{"formula": "ordered GeS0.5Se0.5", "sg": "Pmc2_1", "case": "ultrathin sheet, number of layers: 1", "xc": "DFT (PBE)", "electron affinity (EA) [eV]": 3.32}
{"formula": "InTe", "sg": "R3m", "case": "sheet, 2 layers", "xc": "PBEsol+D3(BJ)", "electron affinity (EA) [eV]": 4.13}
{"formula": "GaS", "sg": "P63mc", "case": "sheet, 2 layers", "xc": "PBEsol+D3", "electron affinity (EA) [eV]": 3.86}
{"formula": "ZrS2", "case": "point defect V_Zr[0] in a sheet, 36-atom host supercell", "xc": "DFT (PBEsol)", "electron affinity (EA) [eV]": 5.31}
{"formula": "α-GeSe", "sg": "Pnma", "case": "sheet, 3 layers", "measured": "GeSe (Pnma): electron affinity 4.27 eV (ionisation energy less the band gap)", "xc": "PBE0@PBE", "electron affinity (EA) [eV]": 3.13}
{"formula": "β-Sn3N4", "sg": "P63/m", "case": "(0001) surface, 3.4 Å film", "xc": "DFT (r2SCAN)", "electron affinity (EA) [eV]": 4.75}
{"formula": "cotunnite (PbCl2)", "sg": "Pnma", "case": "(010)-oriented surface, 4.5 Å thick layer", "xc": "DFT (PBEsol)", "electron affinity (EA) [eV]": 4.02}
{"formula": "(0001) hexagonal Na3Bi surface", "sg": "P6_3/mmc", "case": "9.6 Å thick layer", "xc": "DFT (PBEsol)", "electron affinity (EA) [eV]": 2.74}
{"formula": "(100) IrSbTe surface", "sg": "Pca2_1", "case": "12.8 Å thick layer", "xc": "revPBE", "electron affinity (EA) [eV]": 4.56}
{"formula": "(100) GaAl4P3As2 surface", "sg": "Imm2", "case": "7.9 Å thick layer", "xc": "DFT (PBE)", "electron affinity (EA) [eV]": 4.17}
{"formula": "hieratite (K2SiF6)", "case": "(110)-oriented surface, 5.7 Å thick layer", "xc": "HSE06@PBE", "electron affinity (EA) [eV]": 1.16}
{"formula": "(010) baddeleyite-type HfO2 surface", "case": "5.2 Å thick layer", "measured": "HfO2 (phase not stated): electron affinity 2.7 eV", "xc": "HSE06@PBE", "electron affinity (EA) [eV]": 1.63}
{"formula": "(11-20) CuPt-ordered GaP0.5As0.5 surface", "case": "3.9 Å thick layer", "xc": "PBEsol+D3(BJ)", "electron affinity (EA) [eV]": 3.59}
{"formula": "SnO", "sg": "Pmn2_1", "case": "ultrathin sheet, N = 2 layers", "measured": "SnO (P4/nmm): electron affinity 3.8 eV (printed film about 4 nm thick, UPS)", "xc": "DFT (LDA)", "electron affinity (EA) [eV]": 3.38}
{"formula": "(010) BaAg2TiS4 surface", "sg": "I222", "case": "3.5 Å thick layer", "xc": "DFT (LDA)", "electron affinity (EA) [eV]": 4.40}
{"formula": "(100) Cs2InAlBr4Cl2 surface", "sg": "I4/mmm", "case": "11.9 Å thick layer", "xc": "HSE06@PBE", "remark": "doubtful: the cell's symmetry or starting geometry may have kept it from a lower structure", "electron affinity (EA) [eV]": 3.43}
{"formula": "LaSi2TaO8", "sg": "I-4m2", "case": "(100) surface, 6.9 Å film", "xc": "DFT (PBEsol)", "electron affinity (EA) [eV]": 4.07}
{"formula": "(110) B2 RbI surface", "case": "12.3 Å thick layer", "measured": "RbI (Fm-3m): electron affinity 1.2 eV", "xc": "DFT (PBEsol)", "electron affinity (EA) [eV]": 1.77}
{"formula": "(100) GeSc2Se2Te2 surface", "sg": "Imm2", "case": "8.5 Å thick layer", "xc": "PW91", "electron affinity (EA) [eV]": 4.13}
{"formula": "ordered W0.5Mo0.5O3", "sg": "Amm2", "case": "ultrathin sheet, N = 2 layers", "xc": "LAK", "remark": "doubtful", "electron affinity (EA) [eV]": 8.95}
{"formula": "(001) ordered Si0.5Sn0.5 surface", "sg": "Pmma", "case": "H-capped slab of thickness 6.1 Å", "xc": "DFT (PBE)", "electron affinity (EA) [eV]": 4.02}
{"formula": "(001) In2WO6 surface", "sg": "P4_2/mnm", "case": "4.8 Å thick layer", "xc": "WC", "electron affinity (EA) [eV]": 4.26}
{"formula": "LiBiO3", "sg": "R-3c", "case": "(11-20) surface, 10.9 Å film", "xc": "DFT (PBE)", "electron affinity (EA) [eV]": 7.21}
{"formula": "(11-20) Cd2ZnS3 surface", "sg": "P3m1", "case": "4.1 Å thick layer", "xc": "PBE+D3(BJ)", "electron affinity (EA) [eV]": 3.77}
{"formula": "KSnAs", "case": "(10-10)-oriented film, ~7 Å thick, outermost As replaced by P", "xc": "DFT (r2SCAN)", "electron affinity (EA) [eV]": 2.62}
{"formula": "(11-20) PbCdTe2 surface", "sg": "R-3m", "case": "6.7 Å thick layer", "xc": "DFT (PBEsol)", "electron affinity (EA) [eV]": 4.54}
{"formula": "CdI2-type HfSe2", "case": "ultrathin sheet, N = 3 layers", "xc": "HSE06@PBE", "electron affinity (EA) [eV]": 4.73}
{"formula": "(11-20) ordered CdSe0.25Te0.75 surface", "sg": "R3m", "case": "6.9 Å thick layer", "xc": "DFT (PBE)", "electron affinity (EA) [eV]": 3.96}
{"formula": "(110) cubic GaAs surface", "case": "4.0 Å thick layer", "measured": "electron affinity 4.07 eV (single crystal, (110) face, photoelectric threshold minus gap)", "xc": "AM05", "electron affinity (EA) [eV]": 3.41}
{"formula": "β-ZrNCl", "case": "ultrathin sheet, N = 3 layers", "xc": "vdW-DF-cx", "electron affinity (EA) [eV]": 4.89}
{"formula": "GeSi3", "sg": "P21/m", "case": "(010) surface, 5.8 Å film, hydrogen-capped", "xc": "RPBE", "electron affinity (EA) [eV]": 2.99}
{"formula": "(001) ordered Ge0.5Si0.5O2 surface", "sg": "P-42_1m", "case": "5.6 Å thick layer", "xc": "DFT (PBE)", "electron affinity (EA) [eV]": 5.13}